orthorhombic AlGa in No. 39, Pb replacing Ga (PbGa), 1 out of 16 | optB88-vdW | near-Fermi-level density of states (DOS, window half-width ≈ 0.4 eV): 0.272 states/eV per atom
monoclinic Sr3BaSi4N8 in No. 8 | revPBE+D3(BJ) | electron band mass: 0.44 m_e
hexagonal MoNbN2 in No. 187, Mn replacing Mo (MnMo), 1 out of 9 | r²SCAN | energy of substitution: -1.76 eV
trigonal Al2AsP in No. 156, neutral missing Al atom (VAl) (next to 1 As and 3 P), 32-atom supercell, elemental reference states | DFT-LDA | defect formation energy: 4.80 eV
thortveitite-type In2Ge2O7(110) surface in No. 12, 15.7 Å slab | r²SCAN | E_vac − E_CBM: 5.34 eV
1T-TiTe2 in P-3m1, sheet, 2 layers | rev-vdW-DF2 | WF: 5.06 eV; vs lab value: TiTe2 (1T-CdI2 type, P-3m1): work function = 5.5 eV ((001) face, very-low-energy electron diffraction)
orthorhombic W2VN3(010) surface in No. 38, 7.1 Å slab | GGA-PBE | WF: 4.46 eV
TlPbPS4 in Pnma, As substituting for P, 1 in 4 | HSE06@PBE (remark: doubtful) | calculated largest E_g near the Fermi energy: 2.223 eV
cubic PbCdNa2 in No. 216, Bi replacing Cd (BiCd), 1 out of 8 | r²SCAN | near-Fermi-level density of states (DOS, window half-width ≈ 0.4 eV): 0.215 states/eV per atom
trigonal CuAuSb2(10-10) surface in No. 164, 3.7 Å slab | PBEsol+D3 (remark: doubtful: it includes the strain energy of another functional's geometry) | surface energy: 0.86 J m-2
SiGe in Pmma, neutral Si-on-Ge antisite, under -1.2% of biaxial strain in the (100) plane ({110} on the underlying cubic axes), 32-atom cell | PBE0@PBE | calculated largest E_g near the Fermi energy: 1.488 eV | calculated ε(lowest unoccupied) − ε(highest occupied): 1.488 eV; vs lab value: Si0.5Ge0.5 (alloy, amorphous): optical gap = 1.45 eV (film, hydrogenated a-Si,Ge:H, about 50 at.% Ge, glow discharge, Tauc plot)
rhombohedral Pt2SnSe6 in No. 148 | DFT-LDA | near-Fermi-level density of states (DOS, window half-width ≈ 0.4 eV): 0.195 states/eV per atom
rock-salt TiC in Fm-3m, neutral Ti vacancy, 32-atom cell | GGA-PBE | near-Fermi-level density of states (DOS, window half-width ≈ 0.4 eV): 0.242 states/eV per atom
In2Ga4PSb5 in Pm, Mg substituting for In (next to 4 Sb), 1 in 4 | SevenNet-0 (machine-learned potential) | energy of substitution: -0.42 eV
gamma-AlTi in No. 123 | GGA-PBEsol | average volume per atom: 15.7 A^3/atom
Cu2InAlO4 in P-3m1, (11-20) surface, 6.2 Å film | GGA-PBE | average nearest-neighbor distance ⟨d_NN⟩: 1.871 Å | film thickness measured between the outermost atomic centers: 5.205 Å | minimum nearest-neighbour distance: 1.819 Å